DFT results

Within MACE-MPA-0 (machine-learned potential), GaSb in P2/m is found to have a mean atomic volume of 24.1 Å3/atom.

As measured, Ni3Se4 (C2/m) has a volume of 16.79 Å³/atom (diffraction). Ni3Se4 in R-3m was studied in vdW-DF2, where its mean atomic volume equals 20.1 Å3/atom.

Co2Pd in P-3m1 was studied in DFT (PBEsol), where its mean atomic volume equals 12.0 Å3/atom.

BaAuSn in Pmmm was studied in DFT (PBEsol), where its mean atomic volume equals 30.5 Å3/atom.

AlGa4NP4 in R3m (-1.5% biaxial strain parallel to (0001)) was studied in DFT (PBEsol), where its mean atomic volume equals 17.7 Å3/atom.

BaCaRu2O6 in Pmn2_1 (pressure: 7.5 GPa) was studied in MACE-MPA-0 (machine-learned potential), where its mean atomic volume equals 12.2 Å3/atom.

Within r2SCAN meta-GGA, ordered Ge1.5Si1.5N4 in C2 is found to have a mean atomic volume of 10.4 Å3/atom.

In experiments on unstrained HfGe2 (Cmcm), the volume is 18.03 Å³/atom (diffraction). Within DFT (PBEsol), ZrSi2-type HfGe2 (-1% [001] uniaxial strain) is found to have a mean atomic volume of 17.3 Å3/atom.

Within SevenNet-0 (machine-learned potential), PdPt2Sb2 in R-3m (-2% [11-20] uniaxial strain) is found to have a mean atomic volume of 20.4 Å3/atom.

Within r2SCAN meta-GGA, Ba2Ga3Al4Ge in P-4m2 (+3% biaxial strain in the (001) plane) is found to have a mean atomic volume of 23.7 Å3/atom.

Mg2CrTaN4 in P2/m (+0.75% uniaxial strain along [100]) was studied in r2SCAN meta-GGA, where its mean atomic volume equals 10.0 Å3/atom.

In experiments on WP2 (Cmc21), the volume is 14.64 Å³/atom (diffraction). WP2 in Cmc21 was studied in MACE-MPA-0 (machine-learned potential), where its mean atomic volume equals 14.6 Å3/atom.